Computed values

crystal & space group & theory & lattice constant a [Å] & lattice constant b [Å] & lattice constant c [Å] & experiment \\
\hline
CdLi$_{2}$GeS$_{4}$ & Pmn2$_{1}$, no. 31 & BLYP & 7.980 & 6.994 & 6.563 & a = 7.737, b = 6.85, c = 6.369 Å (296 K, diffraction, on the paper's own axes) \\